{"formula": "β-N2SZr2", "xc": "HSE06 hybrid DFT", "theoretical direct gap E_g^dir [eV]": 2.61, "theoretical E_g^SOC [eV]": 1.42, "density ρ [g/cm^3]": 5.59, "decomposition energy ΔE_d (compound minus competing phases) [meV/atom]": -177, "measured": "N2SZr2 (P63/mmc): optical gap = 2.9 eV (film, nanostructure, 99 nm, ellipsometry)"}
{"formula": "FOTi", "sg": "P42/m, tetragonal", "xc": "r2SCAN meta-GGA", "remark": "the magnetic order is undecided", "largest atomic magnetic moment [μ_B]": 0.67, "saturation magnetisation μ_0M_s [T]": 0.34, "min(E_non-FM) − E_FM [meV per magnetic atom]": 1}
{"formula": "clinopyroxene GeMgO3", "xc": "DD-r2SCANH with spin-orbit coupling", "energy by which the lowest direct gap exceeds the band gap with the DD-r2SCANH functional [eV]": 0.13}
{"formula": "TiTaCu", "sg": "P4/nmm", "case": "(102) surface", "xc": "r2SCAN meta-GGA", "workfunction [eV]": 3.79}
{"formula": "FePZr(013) surface", "sg": "Pnma, orthorhombic", "xc": "r2SCAN+rVV10", "specific surface energy [J/m2]": 2.13}
{"formula": "Fe2Ga2S5", "sg": "P-3m1", "xc": "r2SCAN+rVV10", "heat of formation [eV/atom]": -0.65}
{"formula": "BaO4Yb2", "sg": "Pnma, orthorhombic", "xc": "r2SCAN meta-GGA", "elongation of the crystal's equilibrium form": 1.09, "flatness of the Wulff polyhedron": 1.02, "dominant facet family's share of the equilibrium crystal shape (ECS) area [%]": 20, "weighted surface energy of the Wulff shape [J/m2]": 1.07, "nanoparticle formation energy (size 5 nm) [eV/atom]": -3.166, "sphericity of the equilibrium crystal shape": 0.94}
{"formula": "P3SbSn2Zn2(001) surface", "sg": "C2, monoclinic", "xc": "r2SCAN+rVV10", "specific surface energy [J/m2]": 0.79}